Computed values

cesium silver cadmium telluride (CsAgCd₂Te₃) in #131 was studied in r2SCAN+rVV10, where its atomic volume equals 36.5 Å³ per atom.
MnSeI in #12 was studied in r2SCAN+rVV10, where its atomic volume equals 27.2 Å³ per atom.
Mn₂NiBe intermetallic in #99 was studied in r2SCAN+rVV10, where its atomic volume equals 11.3 Å³ per atom.
Within DFT (r2SCAN), W₉O₂₅Cl₄ in #2 is found to have an atomic volume of 21.9 Å³ per atom.
thallium silver tantalum telluride (Tl₂AgTaTe₄) in #121 was studied in r2SCAN+rVV10, where its atomic volume equals 31.6 Å³ per atom.
Within r2SCAN+U+rVV10, bismuth manganese fluoride (BiMnF₈) in #5 is found to have an atomic volume of 13.3 Å³ per atom.
Within DFT (PBE), strontium iron silicide (SrFe₂Si₂) in #139 is found to have an atomic volume of 17.2 Å³ per atom.
Co2WCl7 in Pmc21 was studied in r2SCAN+U, where its atomic volume equals 30.1 Å³ per atom.
CsICl in #139 was studied in r2SCAN+rVV10, where its atomic volume equals 43.8 Å³ per atom.
In experiments on Nb3Ga (Pm-3n), the volume is 17.21 Å³/atom (diffraction). Within DFT (r2SCAN), A15 Nb₃Ga is found to have an atomic volume of 17.2 Å³ per atom.
bismuth antimonide (BiSb) in #62 (no spin) was studied in r2SCAN+D4, where its atomic volume equals 33.1 Å³ per atom.
Within DFT (r2SCAN), thallium calcium oxide (Tl₂CaO₂) in #166 is found to have an atomic volume of 19.6 Å³ per atom.